{"formula": "CdAu2Y", "sg": "Fm-3m", "xc": "AM05", "formation energy [eV per atom]": -0.69}
{"formula": "Heusler FeCo2In", "sg": "Fm-3m", "xc": "DFT-PBE", "mean Fermi velocity [10⁵ m/s]": 5.090, "largest spin moment on one atom [μB]": 2.816}
{"formula": "Cd5S3Se2", "sg": "R3m", "case": "+1% biaxial strain in the (0001) plane", "xc": "PBE0", "computed band gap [eV]": 2.30}
{"formula": "Ni3Nb", "sg": "Pmmn", "case": "-3% biaxial strain parallel to (001)", "xc": "DFT-r2SCAN", "density of states within about 0.2 eV of the Fermi level [states/eV per atom]": 0.570, "energy relative to the unstrained cell [meV/atom]": 28.13, "mean in-plane stress, positive in tension [GPa]": -12.44}
{"formula": "SiSn", "sg": "P3m1", "xc": "DFT (LDA)", "density of states at the Fermi level [states/eV per atom]": 0.196}
{"formula": "Ti", "sg": "P6/mmm", "case": "(10-10) plane strained biaxially by +3%, remaining dimensions unchanged", "xc": "DFT-PBE", "mean distance to the nearest neighbour [Å]": 2.734, "shortest distance from Ti to its first shell of neighbours [Å]": 2.642, "longest distance from Ti to its first shell of neighbours [Å]": 3.072}
{"formula": "beta-FeB", "sg": "Pnma", "case": "+0.8% biaxial strain in the (001) plane", "xc": "DFT-r2SCAN", "magnetic moment [μB per atom]": 0.93, "experiment": "unstrained FeB (FeB type, Pnma): saturation moment per atom = 0.56 μB (bulk magnetic measurements)"}
{"formula": "wurtzite CdTe", "xc": "DFT-PBE", "hole mass (harmonic mean over directions) [m_e]": 0.168, "shear modulus (Hill average) [GPa]": 12.99, "Young's modulus (Hill average) [GPa]": 34.68, "elastic constant C11 [GPa]": 53.37, "elastic constant C12 [GPa]": 28.35, "experiment": "CdTe (F-43m): hole mass = 0.72 mₑ (of the heavy hole), shear modulus = 13.9 GPa (polycrystal); CdTe (cubic, F-43m): Young's modulus = 36.52 GPa"}
{"formula": "SnVSe4", "case": "two-dimensional (2D) nanosheet, uniaxial ΔL/L0 = -1% along the in-plane direction orthogonal to a shortest lattice vector", "xc": "WC", "density of states within about 0.2 eV of the Fermi level [states/eV per atom]": 0.471}
{"formula": "Nb2AsP", "sg": "Imm2", "case": "+2% biaxial strain in the (001) plane", "xc": "DFT-PBE", "longest distance from Nb to its first shell of neighbours [Å]": 2.644, "strain normal to the (001) plane [%]": -1.769}
{"formula": "TaC", "sg": "P3m1", "case": "external pressure of 6 GPa", "xc": "DFT-r2SCAN", "computed band gap [eV]": 0.00}
{"formula": "ordered Cd0.5Zn0.5O", "sg": "P3m1", "xc": "RPBE", "energy relative to the P4/mmm structure [meV/atom]": -73.24}
{"formula": "Ir3RuO8", "sg": "R-3", "case": "(11-20) plane strained biaxially by +3%, remaining dimensions unchanged", "xc": "DFT-PBE", "remark": "doubtful", "density of states within about 0.4 eV of the Fermi level [states/eV per atom]": 0.646}
{"formula": "CrNbO4", "sg": "I-4m2", "case": "+2% biaxial strain in the (001) plane", "xc": "DFT-r2SCAN", "largest spin moment on one atom [μB]": 2.860, "energy relative to the unstrained cell [meV/atom]": 11.64, "mean in-plane stress, positive in tension [GPa]": 7.907}
{"formula": "Pb3TeO6", "sg": "Cmcm", "xc": "r2SCAN+rVV10", "electron effective mass [electron masses]": 0.55}
{"formula": "RuMoWO9", "sg": "P4mm", "case": "-1% biaxial strain parallel to (110)", "xc": "DFT-PBEsol", "volume [Å³ per atom]": 13.2}
{"formula": "SbInSe2Te", "case": "two-dimensional (2D) nanosheet, +1% in-plane biaxial strain", "xc": "HSE06@PBE", "remark": "doubtful", "ionization energy [eV]": 5.53}
{"formula": "quartz (SiO2)", "sg": "P3221", "case": "(0001) plane strained biaxially by +3.6%, remaining dimensions unchanged", "xc": "DFT-PBEsol", "static dielectric constant": 4.5, "experiment": "unstrained SiO2 (quartz, P3121): static permittivity = 4.5 (at 1.8 GHz)"}
{"formula": "Ga3In3Se2STe3", "case": "two-dimensional (2D) nanosheet", "xc": "DFT-PBEsol", "remark": "doubtful", "electron affinity [eV]": 4.51}
{"formula": "Ge5As3", "sg": "Pm-3m", "xc": "DFT-PBEsol", "density of states within about 0.2 eV of the Fermi level [states/eV per atom]": 0.507}
{"formula": "Pt2NiAg2Cu7", "sg": "Pmmm", "xc": "EAM (force field)", "remark": "without LO-TO splitting", "highest zone-center phonon [cm⁻¹]": 249}
{"formula": "Fe3Co6GeSi2", "sg": "P-3m1", "xc": "DFT-PBEsol", "magnetic moment [μB per atom]": 1.36}
{"formula": "BiSeBr", "sg": "Pnma", "xc": "HSE06@PBE", "remark": "doubtful: the step to a band edge, which was taken from another method's bands, may not hold here", "computed smallest direct gap [eV]": 2.155, "experiment": "BiSeBr (Pnma): smallest direct gap = 1.54 eV (film, room-temperature photoluminescence peak)"}
{"formula": "ordered AlAs0.5Sb0.5", "sg": "R3m", "xc": "PET-OMat-S (machine-learned potential)", "volume [Å³ per atom]": 26.8}
{"formula": "Sn2InAu", "sg": "P-3m1", "xc": "PET-OMat-S (machine-learned potential)", "volume [Å³ per atom]": 28.5}
{"formula": "ReMoS2Se2", "sg": "P-6m2", "case": "under uniaxial strain of -1% in the [1-100] direction", "xc": "PBE+D3(BJ)", "density of states within about 0.2 eV of the Fermi level [states/eV per atom]": 0.366, "energy relative to the unstrained cell [meV/atom]": 0.975, "uniaxial stress, positive in tension [GPa]": -1.758}
{"formula": "W2CuLi2O8", "sg": "P-1", "case": "under uniaxial strain of +1.5% in the [100] direction", "xc": "DFT-PBE", "longest distance from Li to its first shell of neighbours [Å]": 2.171, "mean transverse strain [%]": -0.228}
{"formula": "CdZn2Mg3S3Se3", "sg": "P31m", "case": "under uniaxial strain of +1.2% in the [0001] direction", "xc": "DFT-PBEsol", "volume [Å³ per atom]": 23.5}
{"formula": "CrMoO5S", "sg": "Pm", "case": "-1% biaxial strain parallel to (001)", "xc": "PBE+D3(BJ)", "lattice constant a [Å]": 4.249, "lattice constant b [Å]": 6.133, "lattice constant c [Å]": 5.597, "density [g/cm³]": 3.186, "mean distance to the nearest neighbour [Å]": 1.722, "shortest distance from S to its first shell of neighbours [Å]": 1.998}
{"formula": "Tl2CO3", "sg": "C2/m", "case": "+4.5% biaxial strain parallel to (010)", "xc": "DFT-r2SCAN", "longest distance from C to its first shell of neighbours [Å]": 1.306, "strain normal to the (010) plane [%]": -3.146}
{"formula": "PbSrBa2O", "sg": "P4/mmm", "xc": "DFT-PBEsol", "volume [Å³ per atom]": 30.7}
{"formula": "Zn3MgS2Se2", "sg": "Amm2", "xc": "HSE06@PBE", "computed band gap [eV]": 2.83}